We ran PET-OMat-S (machine-learned potential) on CrSi4NbN6 (P-3m1, trigonal) (remark: without LO-TO splitting) and found that its top optical phonon is 714 cm-1. We ran LDA on Si (remark: without LO-TO splitting) and found that its top optical phonon is 520 cm-1. Measurements on it find a highest zone-centre phonon of 520 cm⁻¹ (diamond cubic, single crystal, micro-Raman). When Ba2ZrTiO6 (Fm-3m) (+2% biaxial strain in the (001) plane, other dimensions held) is calculated with rigid-ion Morse (force field) (remark: without LO-TO splitting), the top optical phonon is 801 cm-1. We ran SevenNet-0 (machine-learned potential) on Mg2HgSeTe2 (P3m1, trigonal) (remark: without LO-TO splitting) and found that its top optical phonon is 253 cm-1. We ran r2SCAN+rVV10 on InS (C2/m, monoclinic) (under biaxial strain of +1% in the (001) plane, other dimensions fixed) (remark: without LO-TO splitting) and found that its top optical phonon is 296 cm-1. In experiments on unstrained InS (Pnnm), the highest zone-centre phonon is 317.6 cm⁻¹ (single crystal, 300 K, Raman scattering). When B2 NiAl (uniaxial strain ε = -0.8% along [001]) is calculated with PET-OMat-S (machine-learned potential) (remark: without LO-TO splitting), the top optical phonon is 295 cm-1. We ran SevenNet-l3i5 (machine-learned potential) on CsCl-type MgPd (Pm-3m) (remark: without LO-TO splitting) and found that its top optical phonon is 199 cm-1. When Ag2CrO4 (Cmcm, orthorhombic) is calculated with PBEsol (remark: without LO-TO splitting), the top optical phonon is 859 cm-1. When Hg2SeTe (P-4m2, tetragonal) is calculated with Stillinger-Weber (force field) (remark: without LO-TO splitting), the top optical phonon is 205 cm-1. We ran SevenNet-0+D3(BJ) (machine-learned potential) on 1T-SnSe2 (P-3m1, trigonal) (-3% equibiaxial strain in (0001)) (remark: without LO-TO splitting) and found that its top optical phonon is 207 cm-1. When PbBi2Te4 (I-4m2, tetragonal) is calculated with GFN1-xTB (tight binding) (remark: without LO-TO splitting), the top optical phonon is 156 cm-1. When BaCd2PAs (P4mm, tetragonal) is calculated with PBE (remark: without LO-TO splitting), the top optical phonon is 267 cm-1. We ran PBEsol on Y2ScInN4 (C2/m) (+1.2% uniaxial strain along [001]) (remark: without LO-TO splitting) and found that its top optical phonon is 565 cm-1. We ran revPBE+D3(BJ) on AgAlSSe (R3m, rhombohedral) (-1.5% equibiaxial strain in (0001)) (remark: without LO-TO splitting) and found that its top optical phonon is 562 cm-1. When Sr2ZrVO6 (P4/mmm, tetragonal) is calculated with PBE (remark: without LO-TO splitting), the top optical phonon is 768 cm-1. We ran PET-OMAD-S+D3(BJ) (machine-learned potential) on InGaSeTe (R3m) (+1.5% biaxial strain in the (0001) plane) (remark: without LO-TO splitting) and found that its top optical phonon is 244 cm-1.